Calculated properties

When orthorhombic As2SO6 (space group P21212, orthorhombic) is calculated with r²SCAN+D4, the enthalpy of formation is -1.3 eV per atom. In the lab, As2SO6 (phase not stated) shows a formation enthalpy of -1194.3 kJ/mol (298.15 K).
We ran r²SCAN+rVV10 on monoclinic Ca4NdO(BO3)3 (space group Cm, monoclinic) and found that its enthalpy of formation is -3.3 eV per atom.
When tetragonal K2UO4 (space group I4/mmm, tetragonal) is calculated with r²SCAN, the enthalpy of formation is -2.9 eV per atom. When it is measured, the formation enthalpy is -1920 kJ/mol, or -2.843 eV/atom (298.15 K, solution calorimetry).
We ran r²SCAN on hexagonal Hf6NiSb2 (space group P-62m, hexagonal) and found that its enthalpy of formation is -0.6 eV per atom.
When tetragonal Si2BP (space group P-4m2, tetragonal) is calculated with HSE, the enthalpy of formation is -0.2 eV per atom.
We ran HSE on BaZnAsF (space group P4/nmm) and found that its enthalpy of formation is -2.0 eV per atom.
When orthorhombic Sr5Zn6 (space group Cmmm, orthorhombic) is calculated with r²SCAN, the enthalpy of formation is -0.2 eV per atom.
When tetragonal HfSiTe (space group P4/nmm, tetragonal) is calculated with r²SCAN+rVV10, the enthalpy of formation is -0.8 eV per atom.
We ran optB86b-vdW on monoclinic LiOH·H2O (space group C2/m, monoclinic) and found that its enthalpy of formation is -1.3 eV per atom. As measured, it has a formation enthalpy of -188.77 kcal/mol for LiOH(H2O) (single crystal, 298 K).
When monoclinic Na3Mg2SbS6 (space group C2/m, monoclinic) is calculated with r²SCAN, the enthalpy of formation is -1.2 eV per atom.
We ran r²SCAN+rVV10 on monoclinic ordered Hg0.5Cd0.5O (space group C2/m, monoclinic) and found that its enthalpy of formation is -0.9 eV per atom.
When monoclinic Mo5Cr11 (space group Pm, monoclinic) is calculated with r²SCAN+rVV10, the enthalpy of formation is 0.1 eV per atom.
When BaCaSn (space group Pnma) is calculated with r²SCAN+rVV10, the enthalpy of formation is -0.8 eV per atom.
When AgPN2 (space group I-42d) is calculated with HSE, the enthalpy of formation is -0.1 eV per atom.
We ran r²SCAN on NbCuAl (space group Amm2) and found that its enthalpy of formation is -0.3 eV per atom.
When monoclinic ZnMoO2 (space group C2/m, monoclinic) is calculated with HSE, the enthalpy of formation is -1.3 eV per atom.
We ran rev-vdW-DF2 on tetragonal W2N (space group I41/amd, tetragonal) and found that its enthalpy of formation is -0.2 eV per atom. Measurements on W2N (Fm-3m) find a formation enthalpy of -0.246 eV/atom (298 K).
When orthorhombic TiGeO4 (space group Cmmm, orthorhombic) is calculated with r²SCAN+U+rVV10, the enthalpy of formation is -2.6 eV per atom.
When tetragonal Th4Ge3S (space group I4/mmm, tetragonal) is calculated with r²SCAN+rVV10, the enthalpy of formation is -1.2 eV per atom.
When rhombohedral Ta6Ni7 (space group R-3m, rhombohedral) is calculated with r²SCAN+rVV10, the enthalpy of formation is -0.3 eV per atom.
When tetragonal KGa3 (space group I-4m2, tetragonal) is calculated with r²SCAN+rVV10, the enthalpy of formation is -0.2 eV per atom.
We ran r²SCAN on cubic Sc2OsRh (space group Fm-3m, cubic) and found that its enthalpy of formation is -0.7 eV per atom.
When orthorhombic ordered ZrSn0.5Si1.5 (space group Pmmn, orthorhombic) is calculated with r²SCAN, the enthalpy of formation is -0.5 eV per atom.
We ran r²SCAN on Cd3BeSe4 (space group P-43m) and found that its enthalpy of formation is -0.8 eV per atom.